First-principles data

formula  space group  case  theory  remark  result  expt.
L10 CrPt(100)  -  -  r2SCAN meta-GGA  -  specific surface energy 2.55 J/m^2  -
Ca₄Fe₉O₁₇  No. 1  -  r2SCAN+U  -  compression modulus 145 GPa  -
Co₇Pt  No. 225  -  DFT (PBEsol)  -  compression modulus 241 GPa  -
ordered GaSb₀.₁₂₅As₀.₈₇₅  No. 216  -  r2SCAN meta-GGA  -  calculated density 5.33 g/cm3; energy above the lowest-energy combination of other phases 18 meV/atom; cohesive energy 3.23 eV atom⁻¹  -
TlCuHfSe₃  No. 63  -  HSE06 with spin-orbit coupling where it matters, averaged at 300 K, over all directions  -  avg. m_h* at the HSE06 level 0.49 m0  -
MgZnTeSe  No. 160  -  evGW0 from r2SCAN  -  smallest direct gap from eigenvalue self-consistent GW0 3.23 eV  -
Pr₇InNb₈O₃₂  No. 5  -  HSE06 hybrid DFT  4f levels left out  calculated E_g 4.86 eV  -
DyAgTe₂  No. 113  -  r2SCAN+rVV10  -  compression modulus 48 GPa  -
Cu₈Au₂Si(201̄)  No. 12  -  r2SCAN meta-GGA  -  work function 4.79 eV  -
Fe₅Pd(131)  No. 65  -  r2SCAN meta-GGA  -  work function 4.65 eV  -
Cu₂SnSeS₂  No. 44  -  DFT (PBEsol)  -  calculated E_g 0.00 eV  -
TlNbF6  R-3  -  r2SCAN+rVV10  -  compression modulus 13 GPa  -
C54 titanium disilicide  No. 70  interstitial Co  r2SCAN meta-GGA  -  binding energy (BE) of one additional Co atom -0.70 eV; ΔV on adding one Co atom 15.8 Å³; change in total magnetization of the cell upon insertion of one Co atom 0.00 μB  -
Pd₂₃ZnSb₁₂Te₁₂  No. 146  -  r2SCAN meta-GGA  -  E_form -0.39 eV atom⁻¹  -
HfRuP  No. 189  -  r2SCAN, harmonic  -  lowest optical phonon frequency ω_opt(Γ) in r2SCAN (< 0 if imaginary) 75 1/cm; r2SCAN wavenumber of the highest optical mode at Γ excluding the non-analytical term 363 1/cm; minimum r2SCAN phonon frequency at cell-doubling zone-boundary points (negative if imaginary) 50 1/cm; r2SCAN imaginary soft-mode frequency (most negative value, 0 if none) 0 1/cm; highest phonon frequency calculated with r2SCAN 378 1/cm; mode-averaged phonon frequency ω_avg from the r2SCAN meta-GGA 203 1/cm  -
LaPd₂Cu  No. 62  -  r2SCAN meta-GGA  -  calculated density 9.22 g/cm3; energy above the lowest-energy combination of other phases 23 meV/atom; cohesive energy 4.65 eV atom⁻¹; N(E_F) 0.30 per eV per atom  -
Ba₂Fe₂Ge₂N  No. 12  -  r2SCAN meta-GGA  -  E_form -0.51 eV atom⁻¹  -
Ag₂₆HgF₂₇(111)  No. 225  -  r2SCAN meta-GGA  -  specific surface energy 0.52 J/m^2  -
ordered Hg₀.₂Cd₀.₈Te  No. 160  -  r2SCAN meta-GGA  -  calculated density 6.06 g/cm3; energy above the lowest-energy combination of other phases 2 meV/atom; cohesive energy 2.10 eV atom⁻¹  -
Zn₃Mo₂O₉  No. 11  -  an optimally tuned hybrid (PBE-based)  -  tuned fraction of short-range exact exchange 23.9 %; spread of the WF selected for tuning 1.03 Å²  -
BeGeN₂  No. 26  -  HSE06 hybrid DFT  -  calculated minimum direct band gap 4.86 eV; calculated density 4.99 g/cm3; energy above the lowest-energy combination of other phases -152 meV/atom  band gap = 4.9 eV (powder, diffuse reflectance)
Ag₂MgSnTe₄  No. 121  -  HSE06 hybrid DFT  -  calculated E_g 0.82 eV  -
BiInTe  No. 62  -  r2SCAN meta-GGA  -  magnitude of the exchange splitting of the conduction band edge 0.00 eV; vertical energy gap from the conduction band edge to the next band up 1.52 eV; closest approach in energy of the top valence band to the next lower band around the VBM 0.03 eV; smallest principal effective mass of holes 0.35 m0; m_h* along the heaviest direction 3.05 m0; energy separation between the VBM and the opposite-spin valence band edge 0.00 eV  -
full-Heusler Co₂HfGa(110)  -  -  r2SCAN meta-GGA  on (110), with the saddle 0.08 eV below the gas  dissociative adsorption barrier of gas-phase H₂ (r2SCAN) 0 eV  -
Ti₃CuO  No. 63  -  r2SCAN meta-GGA  -  E_form -1.25 eV atom⁻¹  -
Ag₂BeSiS₄  No. 82  -  HSE06+D3  -  E_form -0.66 eV atom⁻¹  -
Sr₂As  No. 139  -  r2SCAN+rVV10  -  volume per atom 32.3 Å^3/atom  -
TlAgTiTe₃  No. 11  -  r2SCAN+rVV10  -  rigidity modulus 17 GPa; E 45 GPa  -
MgBeSe₂(103)  No. 122  -  r2SCAN meta-GGA  -  specific surface energy 0.66 J/m^2  -
Fe2CoPt4Cu  P4mm  -  r2SCAN meta-GGA  -  compression modulus 220 GPa  -
Ba₂HfO₄  No. 55  -  r2SCAN+rVV10  -  volume per atom 16.6 Å^3/atom  -
Fe3Ni13  Im-3m  (100) surface  r2SCAN meta-GGA  -  specific surface energy 2.58 J/m^2  -